Calculated properties

HSE06@PBE predicts that the neutral point defect Mg<sub>i</sub> in Mg<sub>2</sub>CdZn<sub>3</sub>O<sub>6</sub> in P3m1 (36-atom supercell) (remark: doubtful) has a calculated largest spacing between adjacent energy levels near the Fermi level of 1.238 eV.
PBE predicts that the neutral point defect C<sub>Si</sub> (site 1 of 5) in SnSi<sub>5</sub>C<sub>6</sub> in P3m1 (36-atom supercell) has a calculated largest spacing between adjacent energy levels near the Fermi level of 0.731 eV and a calculated HOMO-LUMO energy gap ΔE<sub>HL</sub> of 0.731 eV.
HSE06 gives the point defect P<sub>O</sub> (site 3 of 4) in LuScSi<sub>2</sub>O<sub>7</sub> in C2 (1-in-21 replacement) a calculated largest spacing between adjacent energy levels near the Fermi level of 2.817 eV, a calculated HOMO-LUMO energy gap ΔE<sub>HL</sub> of 2.192 eV, a net spin magnetic moment per cell of 1 μ_B and a maximum local spin moment of 0.320 μ_B.
HSE06@PBE predicts that the neutral point defect V<sub>S</sub> (site 1 of 4) in Zn<sub>3</sub>S<sub>2</sub>Se in P3m1 (36-atom supercell) has a calculated largest spacing between adjacent energy levels near the Fermi level of 2.445 eV and a calculated HOMO-LUMO energy gap ΔE<sub>HL</sub> of 2.445 eV.
mBJ predicts that the neutral point defect F<sub>i</sub> in Mg<sub>2</sub>TiGeO<sub>6</sub> in R3 (40-atom supercell) has a calculated largest spacing between adjacent energy levels near the Fermi level of 3.897 eV and a calculated HOMO-LUMO energy gap ΔE<sub>HL</sub> of 0.000 eV.
HSE06 predicts that the point defect P<sub>S</sub> in CaBe<sub>2</sub>CS in P3m1 (1 in every 6, with +1.2% equibiaxial strain parallel to (0001) in the ordered crystal's frame) has a calculated largest spacing between adjacent energy levels near the Fermi level of 1.768 eV and a calculated HOMO-LUMO energy gap ΔE<sub>HL</sub> of 0.000 eV.
r2SCAN+D3(BJ) predicts that Cu substituting for Zn in SnZnTe2 in R3m (1 in 7) has a calculated largest spacing between adjacent energy levels near the Fermi level of 0.353 eV and a calculated HOMO-LUMO energy gap ΔE<sub>HL</sub> of 0.000 eV.
r²SCAN predicts that MgZn2O3 in P3m1 has a calculated largest spacing between adjacent energy levels near the Fermi level of 1.708 eV and a calculated HOMO-LUMO energy gap ΔE<sub>HL</sub> of 1.708 eV. As measured, MgZn2O3 (alloy, P63mc) has a band gap of 3.99 eV (film, optical transmission).
vdW-DF2 predicts that Ba<sub>2</sub>SrTi<sub>3</sub>O<sub>9</sub> in Amm2 has a calculated largest spacing between adjacent energy levels near the Fermi level of 2.056 eV and a calculated HOMO-LUMO energy gap ΔE<sub>HL</sub> of 2.056 eV.
PBE predicts that the point defect P<sub>Te</sub> in rocksalt PbTe (1-in-16 replacement) has a calculated largest spacing between adjacent energy levels near the Fermi level of 0.737 eV and a calculated HOMO-LUMO energy gap ΔE<sub>HL</sub> of 0.000 eV. As measured, undoped PbTe (Fm-3m) has a band gap of 0.32 eV (direct).
SCAN gives the neutral point defect V<sub>Te</sub> (site 1 of 2) in Cd<sub>6</sub>SSe<sub>3</sub>Te<sub>2</sub> in P3m1 (36-atom supercell) a calculated largest spacing between adjacent energy levels near the Fermi level of 0.412 eV and a calculated HOMO-LUMO energy gap ΔE<sub>HL</sub> of 0.412 eV.
PBEsol predicts that the neutral point defect V<sub>Rb</sub> (next to 4 Br and 2 I) in ordered RbBr<sub>0.5</sub>I<sub>0.5</sub> in P4/mmm (32-atom supercell) (remark: doubtful: the moment doesn't fit the electron count, so bands are partly filled on this k-mesh) has a calculated largest spacing between adjacent energy levels near the Fermi level of 4.045 eV and a calculated HOMO-LUMO energy gap ΔE<sub>HL</sub> of 0.000 eV.
HSE06@PBE gives the point defect Se<sub>S</sub> (next to 1 Hg and 3 Zn) in ordered Hg<sub>0.5</sub>Zn<sub>0.5</sub>S in P6<sub>3</sub>mc (1-in-16 replacement) a calculated largest spacing between adjacent energy levels near the Fermi level of 1.388 eV and a calculated HOMO-LUMO energy gap ΔE<sub>HL</sub> of 1.388 eV.
HSE06 gives Ba<sub>2</sub>PbTiO<sub>6</sub> in P4mm a calculated largest spacing between adjacent energy levels near the Fermi level of 2.167 eV and a calculated HOMO-LUMO energy gap ΔE<sub>HL</sub> of 2.167 eV.
LDA gives WO3 in P4/nmm (under -0.8% of biaxial strain in the (001) plane) a calculated largest spacing between adjacent energy levels near the Fermi level of 0.512 eV and a calculated HOMO-LUMO energy gap ΔE<sub>HL</sub> of 0.512 eV. In the lab, unstrained WO3 (monoclinic, P21/c) shows a band gap of 2.8 eV.
HSE06 gives a sheet of MnNiCl<sub>4</sub> (remark: doubtful) a calculated largest spacing between adjacent energy levels near the Fermi level of 3.490 eV.